DFT results

kesterite Cu2ZnGeS4 by r²SCAN => onset of strong absorption (10 per μm) 1.831 eV, reflectance at 589 nm 29.80 %, refractive index at 589 nm 3.048, extinction coefficient at 589 nm 0.990, refractive index at 193 nm 2.817, extinction coefficient at 193 nm 1.438 [measured: refractive index = 2.65 (at 886 nm, variable-angle spectroscopic ellipsometry)]
PbS3 (P2_1/m, no. 11), under an applied pressure of 1.5 GPa by HSE => onset of strong absorption (10 per μm) 1.292 eV, reflectance at 589 nm 43.78 %, refractive index at 589 nm 3.812, extinction coefficient at 589 nm 1.992, refractive index at 193 nm 1.727, extinction coefficient at 193 nm 1.726
Sn3PbO8 (Pm), +1% biaxial strain in the (001) plane by SCAN+rVV10 => onset of strong absorption (10 per μm) 2.532 eV, reflectance at 589 nm 18.47 %, refractive index at 589 nm 2.465, extinction coefficient at 589 nm 0.294, refractive index at 193 nm 1.971, extinction coefficient at 193 nm 0.654
Sr2Y2O5 (P4/mmm, no. 123), in the unit cell of Sr2Sc2O5 by GGA-PBEsol => onset of strong absorption (10 per μm) 4.526 eV, reflectance at 589 nm 13.92 %, refractive index at 589 nm 2.190, extinction coefficient at 589 nm 0.000, refractive index at 193 nm 2.273, extinction coefficient at 193 nm 1.000
Rb2PbCd2Se4 (C2/m, no. 12), under an applied pressure of 4 GPa by TASK => onset of strong absorption (10 per μm) 3.692 eV, reflectance at 589 nm 17.62 %, refractive index at 589 nm 2.447, extinction coefficient at 589 nm 0.000, refractive index at 193 nm 1.642, extinction coefficient at 193 nm 1.540
CaNbVO6 (P1, no. 1) by GGA-PBEsol (remark: doubtful: it relaxed to a cell whose proportions differ from the given one's by over 8%) => onset of strong absorption (10 per μm) 2.807 eV, reflectance at 589 nm 17.52 %, refractive index at 589 nm 2.440, extinction coefficient at 589 nm 0.000, refractive index at 193 nm 1.903, extinction coefficient at 193 nm 1.238
Mg2PbZnTe4 (Pm), +0.5% uniaxial strain along [100] by evGW0@r²SCAN => onset of strong absorption (10 per μm) 2.843 eV, reflectance at 589 nm 23.91 %, refractive index at 589 nm 2.913, extinction coefficient at 589 nm 0.000, refractive index at 193 nm 1.936, extinction coefficient at 193 nm 2.092
AgAlS2 (R3m, no. 160) by HSEsol => onset of strong absorption (10 per μm) 3.617 eV, reflectance at 589 nm 21.13 %, refractive index at 589 nm 2.702, extinction coefficient at 589 nm 0.000, refractive index at 193 nm 2.888, extinction coefficient at 193 nm 1.306 [measured: AgAlS2 (chalcopyrite, I-42d): refractive index = 2.3]
YInC3N6 (Cm, no. 8) by GGA-PBEsol => onset of strong absorption (10 per μm) 3.046 eV, reflectance at 589 nm 20.30 %, refractive index at 589 nm 2.639, extinction coefficient at 589 nm 0.054, refractive index at 193 nm 2.099, extinction coefficient at 193 nm 1.719
Li3BiO4 (I-43m, no. 217) by evGW@r²SCAN => onset of strong absorption (10 per μm) 4.282 eV, reflectance at 589 nm 10.25 %, refractive index at 589 nm 1.942, extinction coefficient at 589 nm 0.000, refractive index at 193 nm 1.710, extinction coefficient at 193 nm 0.766
Mg2C3 (Pnnm, no. 58), under an applied pressure of 12 GPa by AM05 => onset of strong absorption (10 per μm) 3.037 eV, reflectance at 589 nm 23.80 %, refractive index at 589 nm 2.905, extinction coefficient at 589 nm 0.000, refractive index at 193 nm 1.617, extinction coefficient at 193 nm 0.808
Ag2InGaS4 (I-42m, no. 121) by PBE0 => onset of strong absorption (10 per μm) 3.523 eV, reflectance at 589 nm 19.02 %, refractive index at 589 nm 2.546, extinction coefficient at 589 nm 0.034, refractive index at 193 nm 2.768, extinction coefficient at 193 nm 1.421
BeHg3S4 (P-43m, no. 215), under an applied pressure of 0.5 GPa by r²SCAN => onset of strong absorption (10 per μm) 2.359 eV, reflectance at 589 nm 26.32 %, refractive index at 589 nm 3.061, extinction coefficient at 589 nm 0.356, refractive index at 193 nm 2.307, extinction coefficient at 193 nm 1.482
ZnTe (P4_2/mnm, no. 136), under +4.5% shear between [110] and [001] by GGA-PBEsol => onset of strong absorption (10 per μm) 2.557 eV, reflectance at 589 nm 29.86 %, refractive index at 589 nm 3.391, extinction coefficient at 589 nm 0.237, refractive index at 193 nm 1.265, extinction coefficient at 193 nm 2.383 [measured: unstrained ZnTe (zincblende, F-43m): refractive index = 2.7 (300 K)]
BaCdNH (P6_3mc, no. 186) by WC => onset of strong absorption (10 per μm) 2.382 eV, reflectance at 589 nm 28.53 %, refractive index at 589 nm 3.266, extinction coefficient at 589 nm 0.282, refractive index at 193 nm 1.636, extinction coefficient at 193 nm 1.361
Bi2LaGaO6 (R3, no. 146) by GGA-PBEsol => onset of strong absorption (10 per μm) 3.085 eV, reflectance at 589 nm 21.92 %, refractive index at 589 nm 2.761, extinction coefficient at 589 nm 0.000, refractive index at 193 nm 1.845, extinction coefficient at 193 nm 1.579
Zn3Al2S5Se (R3, no. 146), (0001) biaxial strain, ε = +3% by revPBE0 => onset of strong absorption (10 per μm) 4.926 eV, reflectance at 589 nm 14.21 %, refractive index at 589 nm 2.210, extinction coefficient at 589 nm 0.000, refractive index at 193 nm 3.288, extinction coefficient at 193 nm 0.953
ScVCr2O6 (R3) by HSE (remark: not the ground state) => onset of strong absorption (10 per μm) 3.659 eV, reflectance at 589 nm 15.23 %, refractive index at 589 nm 2.280, extinction coefficient at 589 nm 0.000, refractive index at 193 nm 2.517, extinction coefficient at 193 nm 0.328
Mg2HgCdTe4 (P3m1) by M08-SO => onset of strong absorption (10 per μm) 3.067 eV, reflectance at 589 nm 17.69 %, refractive index at 589 nm 2.452, extinction coefficient at 589 nm 0.000, refractive index at 193 nm 2.637, extinction coefficient at 193 nm 1.258
Pb4MgSeTe4 (I4/mmm, no. 139), in the unit cell of Pb4CdSeTe4 by B3LYP => onset of strong absorption (10 per μm) 2.144 eV, reflectance at 589 nm 48.37 %, refractive index at 589 nm 5.546, extinction coefficient at 589 nm 0.346, refractive index at 193 nm 1.169, extinction coefficient at 193 nm 1.546
wolframite-type MgMoO4 (P2/c, no. 13) by DD-r²SCANH => onset of strong absorption (10 per μm) 4.856 eV, reflectance at 589 nm 14.36 %, refractive index at 589 nm 2.220, extinction coefficient at 589 nm 0.000, refractive index at 193 nm 2.492, extinction coefficient at 193 nm 1.431 [measured: MgMoO4 (C2/m): refractive index = 1.82 (powder, at 589 nm, least principal value, grain immersion in white light)]
Mg2Hg3S5 (I-4m2, no. 119) by revM06 => onset of strong absorption (10 per μm) 3.598 eV, reflectance at 589 nm 15.23 %, refractive index at 589 nm 2.280, extinction coefficient at 589 nm 0.000, refractive index at 193 nm 2.190, extinction coefficient at 193 nm 1.020
Cd5ZnSTe5 (Pmm2, no. 25) by evGW0@r²SCAN => onset of strong absorption (10 per μm) 2.989 eV, reflectance at 589 nm 24.32 %, refractive index at 589 nm 2.937, extinction coefficient at 589 nm 0.155, refractive index at 193 nm 1.817, extinction coefficient at 193 nm 1.953
Mn3MoO6 (R-3) by HSEsol => onset of strong absorption (10 per μm) 1.406 eV, refractive index at 193 nm 1.915, extinction coefficient at 193 nm 0.809